{"formula": "rock-salt sodium fluoride", "case": "single point on the r2SCAN geometry", "measured": "electronic permittivity 1.74 (NaCl structure, square of refractive index)", "xc": "r²SCAN with independent particles and r²SCAN's gap", "electronic permittivity": 1.83}
{"formula": "double perovskite Sr2InNbO6", "sg": "P21/c, monoclinic", "xc": "GGA-PBE", "calculated least direct gap [eV]": 3.65}
{"formula": "low-temperature germanium disulphide", "sg": "Fdd2, orthorhombic", "measured": "volume 24.82 Å³/atom (diffraction)", "xc": "MS2", "remark": "it relaxed far from the starting structure", "volume [Å³ per atom]": 28.3}
{"formula": "AgBiP2Se6", "sg": "R-3", "measured": "a = 6.652, c = 39.615 Å (single crystal, 298 K, single-crystal X-ray diffraction)", "xc": "HSE", "lattice constant a [Å]": 6.710, "lattice constant c [Å]": 44.077}
{"formula": "Sc5Sn3", "sg": "P63/mcm", "xc": "rVV10", "formation energy [eV per atom]": -0.62}
{"formula": "monoclinic RbAuCl4 (rubidium tetrachloroaurate(III))", "sg": "C2/c, monoclinic", "measured": "optical gap 2.37 eV (layered ABX4 type, monoclinic, powder absorption spectroscopy)", "xc": "r²SCAN+D4", "calculated band gap [eV]": 2.19}
{"formula": "fluorite-type strontium dichloride", "sg": "Fm-3m, cubic", "measured": "electronic permittivity 2.72 (fluorite)", "xc": "r²SCAN+D3", "electronic permittivity": 2.79}
{"formula": "chalcopyrite copper gallium ditelluride", "xc": "GGA-PBE", "volume [Å³ per atom]": 28.2}
{"formula": "RbCu2VS4", "sg": "Ama2", "measured": "a = 7.382, b = 18.187, c = 5.413 Å (293 K, diffraction, on the paper's own axes)", "xc": "revPBE", "lattice constant a [Å]": 7.706, "lattice constant b [Å]": 19.323, "lattice constant c [Å]": 5.496}
{"formula": "CsSc(SeO3)2", "sg": "Pnma", "measured": "volume 17.12 Å³/atom (298 K, diffraction)", "xc": "vdW-DF2", "volume [Å³ per atom]": 18.4}
{"formula": "monoclinic Pb2Nb2O3(SeO3)4", "sg": "C2/c, monoclinic", "xc": "BLYP", "lattice constant a [Å]": 27.340, "lattice constant b [Å]": 7.344, "lattice constant c [Å]": 7.972, "cell angle β [degrees]": 94.23}
{"formula": "perovskite potassium trifluoromagnesate", "xc": "MS2", "calculated band gap [eV]": 7.80}
{"formula": "RuB2-type osmium diboride", "xc": "revPBE", "elastic constant C33 [GPa]": 737, "elastic constant C44 [GPa]": 187, "elastic constant C66 [GPa]": 188}
{"formula": "trigonal Cs3Bi2Br9 (caesium bismuth bromide)", "sg": "P-3m1, trigonal", "measured": "optical gap 2.58 eV (layered vacancy-ordered triple perovskite, powder, 300 K, diffuse reflectance)", "xc": "PBE0", "calculated band gap [eV]": 3.98}
{"formula": "RbTi2(PO4)3", "sg": "R-3c", "measured": "volume 12.97 Å³/atom (295 K, diffraction)", "xc": "RPBE", "volume [Å³ per atom]": 13.9}
{"formula": "B2 caesium auride", "case": "single point on the r2SCAN geometry", "xc": "DD-r²SCANH with spin-orbit coupling", "calculated least direct gap [eV]": 2.10}
{"formula": "NaCl-type potassium bromide", "measured": "volume 35.69 Å³/atom (diffraction)", "xc": "r²SCAN", "volume [Å³ per atom]": 36.2}
{"formula": "1T-vanadium(IV) selenide", "sg": "P-3m1, trigonal", "xc": "OFR2", "remark": "in its own antiferromagnetic order", "magnetic moment [μB per atom]": 0.00}
{"formula": "double perovskite Cs2NaFeCl6", "sg": "Fm-3m", "case": "on the r2SCAN+U+rVV10 structure", "measured": "band gap 2.07 eV", "xc": "LC-ωPBE", "calculated band gap [eV]": 8.44}
{"formula": "hexagonal ReB4 (rhenium tetraboride)", "sg": "P63/mmc, hexagonal", "xc": "r²SCAN", "isotropic shear modulus [GPa]": 241, "isotropic Young's modulus [GPa]": 579, "isotropic Poisson's ratio": 0.200, "elastic constant C11 [GPa]": 600, "elastic constant C12 [GPa]": 123, "elastic constant C13 [GPa]": 120}
{"formula": "hexagonal yttrium indate", "sg": "P63cm, hexagonal", "measured": "band gap 3.8 eV (powder, diffuse reflectance edge)", "xc": "HSEsol", "calculated band gap [eV]": 3.60}
{"formula": "CsCl-type CsBr", "sg": "Pm-3m", "measured": "electronic permittivity 2.78", "xc": "revPBE", "electronic permittivity": 2.71}
{"formula": "cubic barium metatitanate", "sg": "Pm-3m, cubic", "measured": "C44 119 GPa (cubic)", "xc": "SCAN", "elastic constant C33 [GPa]": 319, "elastic constant C44 [GPa]": 135, "elastic constant C66 [GPa]": 135}
{"formula": "rhombohedral K2Ca(CO3)2", "sg": "R-3m, rhombohedral", "xc": "HSE06+D3", "calculated band gap [eV]": 6.41}
{"formula": "downeyite (selenious anhydride)", "measured": "a = 8.353, c = 5.051 Å (tetragonal)", "xc": "r²SCAN0", "lattice constant a [Å]": 8.397, "lattice constant c [Å]": 5.026}
{"formula": "corundum-type Mg4Ta2O9", "sg": "P-3c1", "case": "on the r2SCAN structure", "xc": "G0W0 from HSE06", "calculated least direct gap [eV]": 7.31}
{"formula": "dolomite (calcium magnesium dicarbonate)", "xc": "HSE06+D3", "calculated least direct gap [eV]": 7.75}
{"formula": "lawrencite (FeCl2)", "sg": "R-3m", "measured": "volume 21.91 Å³/atom (diffraction)", "xc": "vdW-DF3-opt2", "volume [Å³ per atom]": 20.2}
{"formula": "monoclinic InBr3 (indium tribromide)", "sg": "C2/m, monoclinic", "measured": "volume 30.33 Å³/atom (diffraction)", "xc": "PET-MAD (a learned potential that was trained on r²SCAN), at its own relaxed structure and not DFT's", "volume [Å³ per atom]": 32.7}
{"formula": "zircon-type erbium(III) phosphate", "measured": "volume 11.73 Å³/atom (diffraction)", "xc": "LDA", "volume [Å³ per atom]": 11.2}
{"formula": "vacancy-ordered double perovskite cesium hexabromotellurate(IV)", "sg": "Fm-3m, cubic", "measured": "volume 35.85 Å³/atom (diffraction)", "xc": "r²SCAN-L", "volume [Å³ per atom]": 37.1}
{"formula": "211 MAX phase vanadium aluminium carbide", "measured": "a = 2.914, c = 13.19 Å (211 MAX phase)", "xc": "OFR2", "lattice constant a [Å]": 2.882, "lattice constant c [Å]": 13.073}